Computed values

Formula	Space group	System	observed	Functional	Result
orthorhombic thionyl fluoride (SOF2)	Pca2_1, No. 29	(1 0 0) surface	-	r2SCAN+rVV10	valence band maximum below the vacuum level 8.57 eV
orthorhombic Zr6AlN4	Cmcm, No. 63	-	-	DFT-r2SCAN	intermediate principal plasma energy normalized to the largest 0.67; solar absorptance αs (flat surface) 43 %; visible light transmittance of a film 200 nm thick 0.00 %; localized surface plasmon resonance quality factor −ε1/ε2 at 555 nm 0.04; optical reflectivity at a wavelength of 555 nm 48 %; reflectivity difference ΔR between polarisations at λ = 555 nm 5 points
stibiocolumbite (NbSbO4)	-	-	volume = 13.47 Å³/atom (diffraction)	DFT-r2SCAN	volume 13.6 A^3/atom
hexagonal Al3Ta3Ti	P-6m2, No. 187	-	-	DFT-r2SCAN	net magnetic moment μ 0.00 μB/atom
SrIn2SnO6	R3	-	-	DFT-HSE06	theoretical Eg 2.90 eV
tetragonal BeNb5Si2	I4/mcm, No. 140	spin-orbit: if heavy	-	r2SCAN with the coupling to phonons	Sommerfeld coefficient γ (r2SCAN, SOC-corrected where applicable) 23.92 mJ/(mol K²)
HfCoAl2	Cmcm	(010) surface, no spin	-	DFT-r2SCAN	electron work function 3.47 eV
cubic gallium(III) nitride (GaN)	I432, No. 211	-	GaN (P63mc): density = 6.1 g/cm³ (298 K), cohesive energy = 4.48 eV per atom (printed per chemical bond, four bonds per atom pair)	DFT-r2SCAN	crystallographic density Dx 4.01 g/cm³; decomposition energy (negative if stable) 375 meV/atom; E_coh 4.09 eV atom⁻¹
Y3Ir5Cu	P-3m1	-	-	DFT-r2SCAN	volume 17.5 A^3/atom
cubic OsV3N	Pm-3m, No. 221	-	-	DFT-r2SCAN	solar absorptance αs (flat surface) 35 %; visible light transmittance of a film 10 nm thick 18 %; localized surface plasmon resonance quality factor −ε1/ε2 at 633 nm 0.02; optical reflectivity at a wavelength of 633 nm 54 %; mean imaginary relative permittivity ε″ due to interband transitions in the 800–2500 nm range 67.4; average C_abs/V of a small sphere in water (λ = 700–1350 nm) 3.1 μm² per μm³
monoclinic KSbSeS	Cc, No. 9	-	-	r2SCAN+rVV10	volume 31.2 A^3/atom
monoclinic Y2B5	P2_1/c, No. 14	(0 1 1) surface	-	DFT-r2SCAN	surface energy σ 1.96 J/m2